At the PBEsol level, Cu2AgFrSe2 [No. 12] ((010) in-plane biaxial strain of -1%) shows a V/N of 30.3 Å3/atom.
At the HSE06 level, Cr4NbZr [No. 216] shows a computed bandgap energy of 0.00 eV.
At the PBEsol level, TiRuRh2 [P4/mmm] shows a V/N of 13.7 Å3/atom.
At the r2SCAN+SOC level, AuLaS2 [No. 51] shows a computed bandgap energy of 0.19 eV.
At the r2SCAN level, TaNbRu3 [Cmcm] shows a lattice parameter a of 4.485 Å, a b lattice parameter of 15.53 Å, a c-axis lattice parameter of 4.486 Å, a calculated density of 12.27 g/cm^3 and a mean nearest-neighbor separation of 2.617 Å.
At the PBEsol level, RuYSi [No. 129] shows a compression modulus of 113 GPa.
According to vdW-DF-C09, Ti2HfS6 [No. 162] has an E_form of -1.65 eV atom⁻¹.
According to PBEsol, AlPS4 [I-4] (+1.5% biaxial strain in the (001) plane) (remark: doubtful: two programs disagree under PBEsol) has a directionally averaged lattice thermal conductivity κ_L at room temperature of 5.679 W/m-K, a κ_ph(300 K) perpendicular to the c axis of 5.411 W/m-K, a lattice thermal conductivity κ_L along c at room temperature of 6.214 W/m-K and a direction-averaged lattice contribution to the thermal conductivity at room temperature with every element isotopically pure of 5.717 W/m-K.
At the r2SCAN+D3(BJ) level, ordered Cs0.5Rb0.5Te [No. 26] (remark: doubtful: it includes the strain energy of another functional's geometry) shows an E_form of -1.06 eV atom⁻¹.
At the HSE06 level, Al3AsSb2 [No. 44] (at 1.5 gigapascals) shows a computed smallest valence-to-conduction band gap at the same k-point of 1.740 eV.
At the r2SCAN level, Sn3As2Se6 [No. 147] shows a single-crystal elastic constant C44 of 19.93 GPa, a maximum zone-centre vibrational frequency of the computational cell of 251.6 cm^-1, a polycrystalline Poisson's ratio ν (Hill average) of 0.339, a longitudinal sound velocity v_l (polycrystalline) of 2.999 km s⁻¹, a transverse sound velocity v_t of the polycrystalline aggregate of 1.480 km s⁻¹ and a Θ_D (elastic) of 161.8 K.
At the r2SCAN level, rocksalt cadmium oxide ((110) in-plane biaxial strain of -2.25%, no out-of-plane cell relaxation) (remark: without LO-TO splitting) shows a top zone-centre optical mode of 324 cm^-1. Experiment gives unstrained CdO (rocksalt, Fm-3m) a highest zone-centre phonon of 262 cm⁻¹ (infrared measurements).